First-principles data

[N12] MgFeRh4Al2 (space group P4/mmm): average volume per atom = 13.4 Å³/atom
[DFT-PBEsol] Ge1 N2 Ti4 (space group Cmcm): average volume per atom = 12.1 Å³/atom
[DFT (r2SCAN)] Cu2Al5 (space group R-3m), +1.6% biaxial strain in the (0001) plane: average volume per atom = 14.8 Å³/atom
[MACE-MPA-0 (machine-learned potential)] Cu2 Ge1 S1 Te3 Zn1 (space group Cm), +1.2% (001) biaxial strain: average volume per atom = 26.1 Å³/atom
[SevenNet-0 (machine-learned potential)] CuGeP2 (space group Cm): average volume per atom = 19.4 Å³/atom
[MACE-MPA-0 (machine-learned potential)] Fe1 Pb2 Se1 Te2 (space group C2/m) (remark: doubtful: the cells may differ in a second way, such as a distortion that only some of them made, so their differences needn't come from the stated change): average volume per atom = 29.5 Å³/atom
[mBEEF] Heusler FeCo2Ge (space group Fm-3m), +2% biaxial strain in the (001) plane: average volume per atom = 11.7 Å³/atom
[DFT-PBEsol] La2 O7 Si2 (space group C2/m), P = 10 GPa: average volume per atom = 13.1 Å³/atom [experiment: La2 O7 Si2 (P-1) at ambient pressure: volume = 13.17 Å³/atom (diffraction)]
[DFT-PBEsol] Cu1 Mo1 Ru1 W1 (space group Pmm2), P = 2.5 GPa: average volume per atom = 13.9 Å³/atom
[hybrid DFT (HSE06)] Mo1 P2 (space group Cmc21), uniaxial strain ∥ [100]: +0.75%: average volume per atom = 14.5 Å³/atom
[hybrid DFT (HSE06)] Ge1 Se1 Sn2 Te2 (space group P3m1), -2% (0001) biaxial strain: average volume per atom = 28.8 Å³/atom
[DFT (r2SCAN)] Hf1 In2 Pt12 Zr1 (space group I4/mmm), +3% (110) biaxial strain: average volume per atom = 16.5 Å³/atom
[DFT (r2SCAN)] Al1 B1 N2 (space group P3m1): average volume per atom = 8.2 Å³/atom
[DFT-PBEsol] RhNiAgIn3 (space group Amm2), -2% biaxial strain in the (001) plane: average volume per atom = 16.4 Å³/atom
[hybrid DFT (HSE06)] Ba1 Hf1 O6 Pb2 (space group F-43m): average volume per atom = 14.7 Å³/atom
[r2SCAN+SOC] Al3 Cu1 Mo2 (space group P4/mmm): average volume per atom = 14.8 Å³/atom